intermetallic Zr2InSn (space group P4/mmm) was studied in PET-OMAD-S (machine-learned potential) (remark: without LO-TO splitting), where its highest-frequency Γ mode without LO–TO splitting equals 210 cm^-1.
intermetallic Co2GaAl (space group Fm-3m) was studied in LDA (remark: without LO-TO splitting), where its highest-frequency Γ mode without LO–TO splitting equals 348 cm^-1.
Within HSE06, intermetallic PtNi2Co3 (space group P4/mmm) (remark: doubtful: it relaxed to a cell whose proportions differ from the given one's by over 8%; without LO-TO splitting) is found to have a highest-frequency Γ mode without LO–TO splitting of 310 cm^-1.
Within HSE06, pyrite-type stannic oxide (+0.75% shear strain between [110] and [001]) (remark: without LO-TO splitting) is found to have a highest-frequency Γ mode without LO–TO splitting of 670 cm^-1. Experimentally, unstrained SnO2 (P42/mnm) has a highest zone-centre phonon of 781 cm⁻¹ (Raman).
SrNiCl6 (space group R-3m) was studied in PBEsol (remark: without LO-TO splitting), where its highest-frequency Γ mode without LO–TO splitting equals 338 cm^-1.
Within r2SCAN+D3(BJ), As4Te4SeS (space group P2/m) (remark: without LO-TO splitting) is found to have a highest-frequency Γ mode without LO–TO splitting of 229 cm^-1.
BiCuSeO (space group P4/nmm) was studied in PBEsol (remark: without LO-TO splitting), where its highest-frequency Γ mode without LO–TO splitting equals 416 cm^-1.
intermetallic Ti3Co2Ir3 (space group P-62m) (-2.4% uniaxial strain along [0001]) was studied in PBEsol (remark: without LO-TO splitting), where its highest-frequency Γ mode without LO–TO splitting equals 280 cm^-1.